Calculated properties

| compound | symmetry | case | functional | remark | result | experiment |
|---|---|---|---|---|---|---|
| MgCdZn2O4 | P3m1, #156 | (11-20) surface, 6.7 Å thick | DFT (PBE) | - | electron affinity 4.44 eV | - |
| Cd2ZnTe3 | P3m1 | (11-20) surface, 4.6 Å film | DFT-LDA | - | E_vac − E_VBM 5.61 eV | - |
| MoSSe | P-6m2, #187 | As_Se (site 1 of 2), site fraction 1/12 | PBE+D3(BJ) | - | cell parameter a 3.216 Å; unit cell dimension c 24.57 Å; average distance from the impurity site to the 3 nearest atoms 2.538 Å; relative change in volume per atom -0.733 % | - |
| PtGe2 | Pnnm | (100) surface, 11.6 Å film | RPBE | - | D(E) averaged from about 0.2 eV below to about 0.2 eV above E_F 0.481 states/eV per atom | - |
| α-AgF2 | - | 2D form, 2-layer | r2SCAN+D3(BJ) | - | energy of cleavage 0.68 J m-2 | - |
| In3Al2PAs4 | R3m, #160 | (11-20) surface, 4.2 Å thick | DFT (PBE) | - | calculated VBM–CBM gap 1.78 eV | - |
| MgZnSn2O6 | R3 | - | HSE06@PBE | - | calculated VBM–CBM gap 3.76 eV | - |
| MgSbF5 | P21/c, #14 | Fe_Mg, site fraction 1/4 | DFT (PBE) | - | cell parameter a 5.684 Å; b-axis lattice constant 10.17 Å; unit cell dimension c 8.220 Å; average distance from the impurity site to the 6 nearest atoms 2.102 Å; relative change in volume per atom 1.485 % | - |
| YVAl6 | I4mm, #107 | - | DFT-LDA | - | D(E) averaged from about 0.2 eV below to about 0.2 eV above E_F 0.436 states/eV per atom | - |
| ordered W0.75Mo0.25 | Immm, #71 | - | DFT (PBE) | - | atomic volume 16.1 Å³/atom | - |
| Rb2SeBr6 | I4/mmm, #139 | - | DFT (PBE) | - | calculated VBM–CBM gap 1.76 eV | - |
| Sn2Re2AsS7 | P3m1, #156 | two solute atoms near each other | r2SCAN meta-GGA | - | D(E) averaged from about 0.4 eV below to about 0.4 eV above E_F 0.260 states/eV per atom | - |
| W2MoSi6 | C222, #21 | (001) surface, 6.6 Å thick | r2SCAN+D3(BJ) | - | surface formation energy 2.63 J m-2 | - |
| ordered W0.5Mo0.5N | P3m1, #156 | (11-20) surface, 5.8 Å thick | DFT (PBE) | - | electron affinity 4.03 eV | - |
| ordered TiSi0.5Ge0.5 | C2/m, #12 | - | WC | - | D(E) averaged from about 0.2 eV below to about 0.2 eV above E_F 0.504 states/eV per atom; average Fermi velocity 3.558 10⁵ m/s | - |
| CsCl | Pm-3m, #221 | Se_Cl, site fraction 1/16 | PET-OMat-S (machine-learned potential) | - | substitution energy E_sub 3.13 eV | - |
| fluorite CdF2 | - | (110) surface, 9.5 Å thick | DFT-LDA | doubtful: it includes the strain energy of another functional's geometry | surface formation energy 0.81 J m-2 | - |
| K5Sr2As3 | I4/mmm | - | DFT (PBEsol) | - | Hill-averaged shear modulus G_H 12.00 GPa; Hill Young's modulus E_H 30.10 GPa; second-order elastic constant C11 37.36 GPa; second-order elastic constant C12 16.42 GPa; second-order elastic constant C13 11.36 GPa | - |
| ordered SnS0.5Se0.5 | P21/m, #11 | 2D form, 2-layer | rev-vdW-DF2 | - | electron affinity 3.80 eV | - |
| Ru3Rh4 | C2/m | - | DFT-LDA | doubtful: it includes the strain energy of another functional's geometry | formation enthalpy 0.06 eV atom⁻¹ | - |
| KO4Cl | Pnma, #62 | (001) surface, 7.4 Å thick | DFT (PBE) | - | surface formation energy 0.09 J m-2 | - |
| Bi2SbTe3 | P3m1, #156 | neutral Va_Sb (6-fold site), 36-site supercell | PBE+D3(BJ) | - | avg. 1NN radial relaxation around the defect (+ outward, − inward) -0.022 Å; maximum change in position of a host atom 0.144 Å | - |
| NbC | I4/mmm, #139 | with +0.75% equibiaxial strain applied parallel to (001) | DFT (PBE) | - | cell parameter a 3.189 Å; unit cell dimension c 4.466 Å | - |
| CaCo2As2 | I4/mmm, #139 | Ge_As, 25% Ge doping | DFT (PBEsol) | doubtful: the average over energy may be far from the value at the Fermi level itself, and can even change the other way | spin polarization ratio near the Fermi energy 11.97 % | - |
| TiMn2Sn | Ama2 | (100) surface, 4.4 Å film | PW91 | doubtful: it includes the strain energy of another functional's geometry | surface formation energy 1.21 J m-2 | - |
| monoclinic InNbO4 | - | - | DFT-LDA | - | calculated E_g^dir 3.311 eV | - |
| Sn2S2TeSe | - | sheet | DFT (PBEsol) | - | cell parameter a 3.757 Å; mean NN distance 2.656 Å; vertical height h between the lowest and highest atoms 3.350 Å; mean bond length at the Se site for 3-fold coordination 2.684 Å; mean bond length at the Te site for 3-fold coordination 2.903 Å | - |
| ordered Cs0.5Rb0.5O | Imm2, #44 | (100) surface, 4.2 Å thick | DFT (PBE) | - | calculated E_g^dir 0.959 eV | - |
| ordered Hf0.25Ti0.75O2 | Amm2, #38 | F_O (site 5 of 6), 12.5% F doping | DFT (PBE) | doubtful: it relaxed to a cell whose proportions differ from the given one's by over 8% | total magnetization of the cell 1 μB; maximum atom-resolved spin moment 0.525 μB | - |
| hcp La | - | - | r2SCAN meta-GGA | - | atomic volume 38.0 Å³/atom | La (Fm-3m): volume 37.13 Å³/atom (diffraction) |
| Hf2TaS5Se | Cm, #8 | - | DFT (PBE) | doubtful: it includes the strain energy of another functional's geometry | formation enthalpy -1.34 eV atom⁻¹ | - |
| Ga2Al2N3P | P3m1, #156 | - | MACE-MPA-0 (machine-learned potential) | - | lowest q = 0 optical phonon frequency ν_opt (minus sign if imaginary) 82.66 cm^-1 | - |